First-principles data

Q: What does DD-r²SCANH give for As2BaHfO8 [#164] (lattice fixed to that of BaHfV2O8)?
A: The theoretical smallest direct gap is 7.039 eV.

Q: What does TASK give for GaIn3PSb3 [#6]?
A: The theoretical smallest direct gap is 0.361 eV.

Task: estimate the HSE06+D3 result for ClMnO3 [#36] (under 2 GPa).
Answer: theoretical smallest direct gap 3.031 eV

Q: What does hybrid DFT (HSE06) give for Ga4O8Ti [#12] (under 6 GPa)?
A: The theoretical smallest direct gap is 4.426 eV.

Q: What does DFT (PBEsol) give for O3PbZn2 [#71]?
A: The theoretical smallest direct gap is 1.848 eV.

Q: What does HSEsol give for beta-HgS [F-43m]?
A: The theoretical smallest direct gap is 0.288 eV.
Measurements on HgS (F-43m) find an optical gap of 0.54 eV (film, absorption edge from transmission and reflection).

Task: estimate the B1WC result for C3H20N4Te10 [#42].
Answer: theoretical smallest direct gap 1.331 eV

Q: What does PBE0 give for SiO2 [I41/amd]?
A: The theoretical smallest direct gap is 10.00 eV.
As measured, SiO2 (P42/mnm) has an optical gap of 8.75 eV (single crystal, 290 K, optical absorption threshold).

Q: What does DFT-LDA give for Pd2S6Sn [#12] (lattice fixed to that of Pd2GeS6)?
A: The theoretical smallest direct gap is 0.835 eV.

Task: estimate the DFT (r2SCAN) result for Ba2CdO3 [#139].
Answer: theoretical smallest direct gap 2.506 eV

Q: What does hybrid DFT (HSE06) give for PbZrO3 (lead zirconium oxide) [#11] (uniaxially strained by +1.2% along [010])?
A: The theoretical smallest direct gap is 4.241 eV, the strain-induced change in total energy is 0.771 meV atom⁻¹ and the uniaxial stress (tension positive) is 1.645 GPa.

Task: estimate the hybrid DFT (HSE06) result for Cd5S2Se3 [#139] (-3.6% strain along [001], no Poisson relaxation).
Answer: theoretical smallest direct gap 1.360 eV

Q: What does hybrid DFT (HSE06) give for YGeNO2 [Imma]?
A: The theoretical smallest direct gap is 2.880 eV and the harmonic mean of the directional hole effective masses is 0.730 m_e.

Q: What does DFT (PBEsol) give for CaCuS3Sc [#63]?
A: The theoretical smallest direct gap is 1.052 eV.

Q: What does rev-vdW-DF2 give for HfSe10Sn4 [#164] ((0001) in-plane biaxial strain of +0.75%)?
A: The theoretical smallest direct gap is 0.766 eV.

Task: estimate the rev-vdW-DF2 result for Hg2SO4 (mercurous sulphate) [#13].
Answer: theoretical smallest direct gap 2.544 eV

Task: estimate the M06-2X result for Ruddlesden–Popper O10Sr4Ti3 (under 12 GPa).
Answer: theoretical smallest direct gap 7.269 eV

Task: estimate the DSH result for CsAlTe2 [Immm] (at 8 GPa).
Answer: theoretical smallest direct gap 2.474 eV

Task: estimate the evGW@r²SCAN result for Ge2SbScTe5 [#156].
Answer: theoretical smallest direct gap 0.638 eV

Q: What does M06-2X give for Al7As6GaP2 [#6]?
A: The theoretical smallest direct gap is 4.205 eV.

Q: What does DSH give for Cs3TaO2S2 [Imm2]?
A: The theoretical smallest direct gap is 5.615 eV.

Task: estimate the DD-r²SCANH result for Ba2Bi2O5 [Ima2] (-4.5% biaxial strain in the (001) plane).
Answer: theoretical smallest direct gap 2.724 eV

Q: What does GW (G₀W₀@r²SCAN) give for Ga6AsSb5 [C222]?
A: The theoretical smallest direct gap is 0.895 eV.

Q: What does hybrid DFT (HSE06) give for wurtzstannite copper cadmium germanium sulfide (ε_biax = +1% in the (010) plane, all other strains zero)?
A: The theoretical smallest direct gap is 1.709 eV, the strain-induced change in total energy is 1.601 meV atom⁻¹ and the mean biaxial stress (tension positive) is 1.614 GPa.
In experiments on unstrained Cu2CdGeS4 (orthorhombic, Pmn21), the band gap is 2.05 eV.

Task: estimate the hybrid DFT (HSE06) result for Cu2Se3Si [#36].
Answer: theoretical smallest direct gap 1.871 eV and median energy of optical transitions 5.734 eV

Q: What does MN12-SX give for BaBiK [#189]?
A: The theoretical smallest direct gap is 0.941 eV and the harmonic mean of the directional hole effective masses is 0.403 m_e.

Q: What does hybrid DFT (HSE06) give for CaO3Pt [#194]?
A: The theoretical smallest direct gap is 3.635 eV.

Q: What does DFT (r2SCAN) give for C4H10Cl2N6O4Zn [#14] (under 8 GPa)?
A: The theoretical smallest direct gap is 5.007 eV.

Q: What does hybrid DFT (HSE06) give for Ag2GeMgSe4 [#121]?
A: The theoretical smallest direct gap is 1.176 eV.

Q: What does GW (G₀W₀@HSE06) give for Sr2Nb2O7 (strontium pyroniobate) [#12]?
A: The theoretical smallest direct gap is 6.861 eV.
When Sr2Nb2O7 (layered perovskite, Cmc21) is measured, the band gap is 3.9 eV.

Q: What does PBEsol+D3 give for AlSI [P21/m] (remark: doubtful: it relaxed to a cell whose proportions differ from the given one's by over 8%)?
A: The theoretical smallest direct gap is 1.186 eV.

Task: estimate the DFT (PBEsol) result for Cd3Be2Te5 [R3m].
Answer: theoretical smallest direct gap 1.050 eV